Simulation summary

formula, space group, system, method, result, measured
Zr2VSi2, P4/mbm, -, GGA-PBEsol, heat of formation -0.83 eV/atom, -
NbTiMo4 intermetallic, Cmmm, -, r²SCAN, electron-phonon coupling parameter 0.258; electronic mean free path ℓ at 300 K 13.79 nm, -
LaLuO3, Pmn21, -, r²SCAN+D3(BJ)-ATM, reciprocal of the direction-averaged inverse hole effective mass 3.345 m_e; highest zone-center phonon frequency of the computed cell 602.2 cm^-1, -
LiLa2AuO2Se2, P-4m2, biaxially strained by +1.6% in the (001) plane, MACE-MPA-0 (machine-learned potential), volume 19.6 A^3/atom, -
Sc2GaAl3P6, P31m, -, r²SCAN+D3(BJ)-ATM, reciprocal of the direction-averaged inverse hole effective mass 3.408 m_e; highest zone-center phonon frequency of the computed cell 409.6 cm^-1, -
Li2CdSnS3Se, Cm, -, r²SCAN, heat of formation -1.00 eV/atom, -
Hf2TaVC4, I4/mmm, -, PET-OMat-S (machine-learned potential), wavenumber of the lowest-lying optical phonon at the Brillouin zone centre (negative if imaginary) 153.7 cm^-1, -
MgZn2O3 (magnesium zinc oxide), I-4m2, pressure: 6 GPa, TM, computed lowest direct band-gap energy E_dir 1.434 eV, "MgZn2O3 (alloy, P63mc): band gap 3.99 eV (film, optical transmission)"